Task: estimate the EV93 result for VNbO4 in Cmm2 (parallel spin configuration).
Answer: electronic density of states near the Fermi level (within about 0.4 eV) 0.486 states/eV per atom, spin polarization ratio near the Fermi energy 86.28 % and largest on-site spin moment 1.605 μB

Q: What does HSE give for Mg3Cu2Cd2P4 in P-3m1 (cell parameters taken from Mg3Cu2Zn2P4)?
A: The electronic density of states near the Fermi level (within about 0.4 eV) is 0.037 states/eV per atom.

Q: What does r2SCAN+rVV10 give for PtGe6Se3Te4 in R3m?
A: The electronic density of states near the Fermi level (within about 0.4 eV) is 0.234 states/eV per atom.

Task: estimate the GGA-PBEsol result for SrCoPdO6 in P-31m (uniaxial strain ε = +1% along [0001]) (remark: doubtful: a missing or small moment may come from starting with too little spin, or none).
Answer: electronic density of states near the Fermi level (within about 0.4 eV) 0.689 states/eV per atom and spin polarization ratio near the Fermi energy -19.39 %

Task: estimate the r²SCAN result for lithium ruthenate in Immm.
Answer: electronic density of states near the Fermi level (within about 0.4 eV) 0.229 states/eV per atom, spin polarization ratio near the Fermi energy -76.12 % and largest on-site spin moment 1.470 μB

Task: estimate the rVV10 result for Ti2ZrMoS8 in P2/m.
Answer: electronic density of states near the Fermi level (within about 0.4 eV) 0.421 states/eV per atom, spin polarization ratio near the Fermi energy 6.40 % and largest on-site spin moment 0.566 μB

Task: estimate the MS-B86bl result for Sb4S3 in R-3m.
Answer: electronic density of states near the Fermi level (within about 0.4 eV) 0.109 states/eV per atom

Task: estimate the rMS-RPBEl result for ScTi2Cr3 in P4/mmm (remark: doubtful).
Answer: electronic density of states near the Fermi level (within about 0.4 eV) 0.868 states/eV per atom and largest on-site spin moment 3.030 μB

Task: estimate the GGA-PBEsol result for CoCu2 in P21/m (remark: not the ground state).
Answer: electronic density of states near the Fermi level (within about 0.4 eV) 1.385 states/eV per atom and largest on-site spin moment 0.928 μB

Q: What does GGA-PBEsol give for CrIn2Se2S2 in Imma (FM ordering)?
A: The electronic density of states near the Fermi level (within about 0.4 eV) is 0.343 states/eV per atom, the spin polarization ratio near the Fermi energy is -8.46 % and the largest on-site spin moment is 2.824 μB.

Task: estimate the r2SCAN+rVV10 result for silicon ditelluride in Pa-3 (uniaxial strain ε = +1.6% along [111]).
Answer: electronic density of states near the Fermi level (within about 0.4 eV) 0.562 states/eV per atom

Task: estimate the r2SCAN+D3(BJ) result for ordered SnS1.25Te0.75 in P3m1 (uniaxial strain ε = +1% along [1-100]).
Answer: electronic density of states near the Fermi level (within about 0.4 eV) 0.239 states/eV per atom, E(ε) − E(0) 0.430 meV per atom and σ (uniaxial, tension positive) 0.664 GPa

Task: estimate the r²SCAN result for RhPdIn2 in P4/mmm (P4/mmm order with 67% unlike pairs) (remark: doubtful).
Answer: electronic density of states near the Fermi level (within about 0.4 eV) 0.442 states/eV per atom and energy per atom referenced to the Fm-3m atomic arrangement -13.44 meV per atom

Task: estimate the GGA-PBEsol result for Hf2Te in C2/m ((001)-plane biaxial strain: +2%).
Answer: electronic density of states near the Fermi level (within about 0.4 eV) 0.743 states/eV per atom, E(ε) − E(0) 8.676 meV per atom and average in-plane stress (tensile positive) 3.021 GPa

Task: estimate the GAM result for Mg4La2AuAg in Amm2 (remark: doubtful: the average over energy may be far from the value at the Fermi level itself, and can even change the other way).
Answer: electronic density of states near the Fermi level (within about 0.4 eV) 0.915 states/eV per atom

Q: What does SCAN+rVV10 give for VNb2Pt2S10 in P-3m1?
A: The electronic density of states near the Fermi level (within about 0.4 eV) is 0.362 states/eV per atom, the spin polarization ratio near the Fermi energy is 35.06 % and the largest on-site spin moment is 1.302 μB.

Q: What does r²SCAN give for ordered Hf0.5Ti1.5Si0.25Ge0.75 in C2?
A: The electronic density of states near the Fermi level (within about 0.4 eV) is 0.520 states/eV per atom.

Q: What does SG4 give for ordered SnTaS2.5Se1.5 in P3m1 (at 3 GPa)?
A: The electronic density of states near the Fermi level (within about 0.4 eV) is 0.311 states/eV per atom.

Task: estimate the HSE result for Ti2RhNi8 in C2/m (cell parameters taken from V2RhNi8).
Answer: electronic density of states near the Fermi level (within about 0.4 eV) 0.568 states/eV per atom

Q: What does r²SCAN give for Cu3Te6BrCl2 in P1 (cell parameters taken from Au3Te6BrCl2)?
A: The electronic density of states near the Fermi level (within about 0.4 eV) is 0.252 states/eV per atom.

Task: estimate the rev-vdW-DF2 result for WV3S4Se2Te2 in P3m1 (cell parameters taken from WMo3S4Se2Te2).
Answer: electronic density of states near the Fermi level (within about 0.4 eV) 0.523 states/eV per atom, spin polarization ratio near the Fermi energy -15.71 % and largest on-site spin moment 0.867 μB

Q: What does GGA-PBEsol give for FeSn4 in P4/mcc?
A: The electronic density of states near the Fermi level (within about 0.4 eV) is 0.546 states/eV per atom, the isotropic shear modulus μ (Hill approximation) is 31.01 GPa, the VRH-averaged elastic modulus E is 80.77 GPa, the stiffness matrix element C11 is 109.7 GPa, the stiffness matrix element C12 is 37.16 GPa and the stiffness matrix element C13 is 51.86 GPa.

Task: estimate the vdW-DF3-opt2 result for NbW in Cmmm.
Answer: electronic density of states near the Fermi level (within about 0.4 eV) 0.725 states/eV per atom

Q: What does r²SCAN give for Hf7Rh6 in R-3m?
A: The electronic density of states near the Fermi level (within about 0.4 eV) is 0.761 states/eV per atom.

Q: What does rVV10 give for TaPt4Se8Te2 in P3m1?
A: The electronic density of states near the Fermi level (within about 0.4 eV) is 0.378 states/eV per atom, the isotropic shear modulus μ (Hill approximation) is 25.61 GPa, the VRH-averaged elastic modulus E is 65.04 GPa, the stiffness matrix element C11 is 133.6 GPa, the stiffness matrix element C12 is 44.35 GPa and the stiffness matrix element C13 is 29.90 GPa.

Task: estimate the GGA-PBEsol result for NiCr2S4 in Fd-3m (cell parameters taken from NiRh2S4) (remark: doubtful).
Answer: electronic density of states near the Fermi level (within about 0.4 eV) 0.530 states/eV per atom, spin polarization ratio near the Fermi energy 61.01 % and largest on-site spin moment 2.491 μB
In experiments on unstrained NiCr2S4 (C2/m), the ordered moment is 1.57 μB (for Cr, 1.8 K, powder neutron diffraction).

Task: estimate the r²SCAN result for AuZnAs in P-43m (remark: doubtful).
Answer: electronic density of states near the Fermi level (within about 0.4 eV) 0.415 states/eV per atom and energy per atom referenced to the F-43m atomic arrangement 59.87 meV per atom

Q: What does r²SCAN give for WPd2Cu in Fmmm?
A: The electronic density of states near the Fermi level (within about 0.4 eV) is 0.711 states/eV per atom.

Q: What does rev-vdW-DF2 give for Ge3Bi2Te6 in R3m (+0.75% uniaxial strain along [11-20])?
A: The electronic density of states near the Fermi level (within about 0.4 eV) is 0.225 states/eV per atom.

Task: estimate the r2SCAN+SOC result for Nb3AlN2 in P63/mmc (-3% biaxial (0001) strain at constant perpendicular cell length).
Answer: electronic density of states near the Fermi level (within about 0.4 eV) 0.595 states/eV per atom, E(ε) − E(0) 33.81 meV per atom and average in-plane stress (tensile positive) -11.28 GPa

Task: estimate the GGA-PBEsol result for TaNbWMo in Imm2.
Answer: electronic density of states near the Fermi level (within about 0.4 eV) 0.714 states/eV per atom and energy per atom referenced to the P4mm atomic arrangement 1.027 meV per atom

Q: What does OFR2 give for cubic spinel magnesium manganite in Fd-3m?
A: The electronic density of states near the Fermi level (within about 0.4 eV) is 0.556 states/eV per atom, the spin polarization ratio near the Fermi energy is 91.72 % and the largest on-site spin moment is 3.726 μB.